PBE+U run on Bi1 Fe2 Gd1 O6 (space group Pmc2₁, orthorhombic) finished: volume = 12.1 Å³/atom
rSCAN run on 4H-Ge finished: volume = 23.0 Å³/atom; vs experiment: Ge (Fd-3m): volume = 22.64 Å³/atom (298 K, diffraction)
PET-OMat-S (machine-learned potential) run on Fe3 Ni2 Pd1 (space group C2/m, monoclinic), ε_biax = -1% in the (001) plane finished: volume = 12.0 Å³/atom
PBEsol run on Br6 Cs2 In1 Li1 (space group Fm-3m, cubic), external pressure of 1.5 GPa finished: volume = 29.7 Å³/atom
bond-order (force field) run on Cd5SeTe4 (space group R3m), -0.8% biaxial strain in the (0001) plane finished: volume = 32.3 Å³/atom
SevenNet-0 (machine-learned potential) run on La2IrSn4 (space group Amm2) finished: volume = 27.2 Å³/atom
non-SCC DFTB (tight binding) run on C2 Si1 (space group P3m1, trigonal), ε_biax = -2.4% in the (0001) plane finished: volume = 8.8 Å³/atom
optB86b-vdW run on B32 NaTl finished: volume = 26.8 Å³/atom; vs experiment: volume = 26.19 Å³/atom (diffraction)